r²SCAN predicts that cubic HfZn$_3$ in Fm$\bar{3}$m has a mass density of 9.91 g/cm³, an energy relative to competing phases of 155 meV per atom, an E$_{coh}$ of 2.78 eV/atom and a D(E$_F$) of 0.25 per eV per atom.
r²SCAN gives tetragonal RuNb$_3$O$_{10}$ in I4/mmm a B$_0$ of 176 GPa.
r2SCAN+rVV10 gives monoclinic HgGaTeSeI in Cm a V/N of 31.9 A^3/atom.
r²SCAN predicts that monoclinic Cr$_2$Mn$_3$H$_5$ (112) in C2/m has a surface formation energy of 1.32 J m-2.
HSE06 gives orthorhombic ScVO$_4$ in P2$_1$2$_1$2 a calculated direct gap E$_g$^dir of 4.33 eV. In experiments on ScVO4 (I41/amd), the optical gap is 3.49 eV (77 K, lowest band of the luminescence excitation spectrum).
DD-r2SCANH with spin-orbit coupling predicts that ZnAl2Se4 in Fd-3m has a minimum direct energy gap less the fundamental gap with the dielectric-dependent hybrid DD-r²SCANH of 0.00 eV.
r²SCAN predicts that trigonal Cu$_3$ScTi$_3$O$_9$ in P3 has an average voltage vs. Li down to 0.05 V of 0.94 V, a Li storage capacity down to 0.05 V of 738 mAh/g and a volumetric change when discharged against lithium to a 0.05 V cut-off of 53 %.
r2SCAN+rVV10 gives monoclinic ZnScInSe$_4$ in C2/c an enthalpy of formation of -1.12 eV/atom.
r2SCAN+rVV10 predicts that rhombohedral K$_4$HgP$_2$ in R$\bar{3}$m has a mass density of 2.85 g/cm³, an energy relative to competing phases of -52 meV per atom and an E$_{coh}$ of 2.13 eV/atom.
r²SCAN gives tetragonal MgTi$_2$Au in I4/mmm a V/N of 17.4 A^3/atom.
r²SCAN predicts that monoclinic Ca$_3$RhBi$_3$ in C2/m has a V/N of 28.5 A^3/atom.
r²SCAN predicts that orthorhombic Hf$_2$Si in Fddd has a shear modulus of 106 GPa and a modulus of elasticity in tension of 256 GPa.
r2SCAN+rVV10 predicts that orthorhombic FeGeS$_2$ in Pmn2$_1$ has a magnetization M of 0.00 μB/atom.
r²SCAN gives cubic NiSnTe in P2$_1$3 an enthalpy of formation of -0.21 eV/atom.
r2SCAN+rVV10 predicts that HfSnN2 in R3m has a B$_0$ of 63 GPa.
r²SCAN gives rhombohedral Tl$_5$Gd$_3$O$_{12}$ in R$\bar{3}$ a mass density of 9.17 g/cm³, an energy relative to competing phases of 28 meV per atom and an E$_{coh}$ of 4.69 eV/atom.